{"compound": "SnS", "space_group": "P4̄3m", "method": "r²SCAN+rVV10", "mean atomic volume [Å³/atom]": 25.5, "lab value": "SnS (Pnma): volume 24.31 Å³/atom (diffraction)"}
{"compound": "PbS₂", "space_group": "P3̄m1", "method": "vdW-DF-cx", "mean atomic volume [Å³/atom]": 22.3}
{"compound": "Ba₂MoO₅", "space_group": "P4mm", "method": "DFT (r2SCAN)", "mean atomic volume [Å³/atom]": 17.8}
{"compound": "ZnGa₂SnN₄", "space_group": "P4̄2m", "method": "DFT (r2SCAN)", "mean atomic volume [Å³/atom]": 12.4}
{"compound": "Y₃TaInAlSi₄", "space_group": "Pm", "method": "DFT (r2SCAN)", "mean atomic volume [Å³/atom]": 19.7}
{"compound": "Co2Ni", "space_group": "Pnma", "method": "DFT (r2SCAN)", "mean atomic volume [Å³/atom]": 10.6}
{"compound": "ordered KSn₀.₅Si₁.₅As₃", "space_group": "C2/c", "method": "DFT (r2SCAN)", "mean atomic volume [Å³/atom]": 26.8}
{"compound": "BF₃", "space_group": "R3̄c", "method": "HSE06+D3", "mean atomic volume [Å³/atom]": 14.6, "lab value": "BF3 (P-1): volume 14.54 Å³/atom (diffraction)"}